Calculated properties

[DFT (PBE)] FePd3 [Pmmm]: bulk modulus = 168 GPa; vs experimental value: FePd3 (atomically ordered cubic (Cu3Au type), Pm-3m): bulk modulus = 183 GPa (high-pressure powder neutron diffraction)